Calculated properties

* ordered PbS₀.₅Se₀.₅ in Pm, No. 6, neutral antisite selenium on the sulfur sublattice (site 1 of 3), cell size N_atoms = 24: HSE calculated largest energy gap near the Fermi level 0.605 eV, calculated E_gap (HOMO-LUMO) 0.605 eV [experiment: undoped PbS0.5Se0.5 (alloy, Fm-3m): band gap = 0.33 eV (300 K)]
* BaMnPF in P4/nmm, No. 129: HSE (remark: doubtful) calculated band gap Eg 0.49 eV
* GaTaO₄ (010) in Pna2₁, No. 33, film thickness 9.3 Å: HSE VBM depth below vacuum 9.13 eV
* hexagonal CrSi₂, iridium replacing silicon, site fraction 1/18: LAK (remark: doubtful: it includes the strain energy of another functional's geometry) substitution energy 1.74 eV
* Mg₃Au₂In (101) in P4/mmm, No. 123, film thickness 9.4 Å: HSE (remark: doubtful) density of states within about 0.2 eV of the Fermi energy 0.295 states/eV per atom
* FrTlCl₃, thin film exposing the (110) face, t ≈ 8 Å, outermost Cl atoms replaced with Br: HSEsol calculated band gap Eg 2.45 eV
* NbCu₂ (101̄0) in P6₃/mmc, No. 194, film thickness 4.2 Å: GGA-PBEsol E_vac − EF 4.07 eV
* ordered In₃Se₃.₅S₀.₅ in R3̄m, No. 166, intermediate pair configuration: r²SCAN+D3(BJ) closest separation of the S atom pair 5.638 Å
* HfNb₃Mo₂N₆ in P3m1, No. 156: MS2 density of states within about 0.4 eV of the Fermi energy 0.391 states/eV per atom
* LaAg5F8 in I-4m2, Cu substituting for Ag (site 2 of 2), 1 in 10: DSH calculated largest energy gap near the Fermi level 3.833 eV, calculated E_gap (HOMO-LUMO) 3.833 eV
* scheelite-type LiBiF₄ (101), film thickness 14.3 Å: DFT-LDA VBM depth below vacuum 6.92 eV
* InSb₂Se (100) in P1̄, No. 2, film thickness 8.0 Å: BLYP (remark: doubtful: it includes the strain energy of another functional's geometry) specific surface energy 0.20 J/m^2